Computed values

Tl2Mn3Se4 (space group Ibam) was studied in DFT-r2SCAN, where its calculated E_gap equals 1.4 eV.
trigonal NaP₂N₃F₂ (space group P3) was studied in DFT-HSE06, where its calculated E_gap equals 6.0 eV.
When Hg3Te2I2 (monoclinic, C2/c) is measured, the band gap is 2.1 eV. cubic Hg₃Te₂I₂ (space group I2₁3) was studied in DFT-HSE06, where its calculated E_gap equals 2.5 eV.
Within DFT-HSE06, rhombohedral Ca₄PNCl₂ (space group R3̄m) is found to have a calculated E_gap of 1.7 eV.
Measurements on SrTiO3 (Pm-3m) find a band gap of 3.2 eV (powder, photoelectrochemical photocurrent spectrum). cubic strontium titanate was studied in DFT-HSE06, where its calculated E_gap equals 3.3 eV.
Within r2SCANh, LuHfNbO6 (space group C2/c) is found to have a calculated E_gap of 5.0 eV.
Experimentally, Na0.5Bi0.5TiO3 (alloy, R3c) has an optical gap of 3.03 eV (ceramic, direct-gap Tauc extrapolation, UV-visible Tauc plot). orthorhombic NaBiTi₂O₆ (sodium bismuth titanate) (space group Cmc2₁) was studied in DFT-HSE06, where its calculated E_gap equals 3.7 eV.
Within DFT-PBE, orthorhombic LiCrC₂N₄ (space group Pnnm) is found to have a calculated E_gap of 1.5 eV.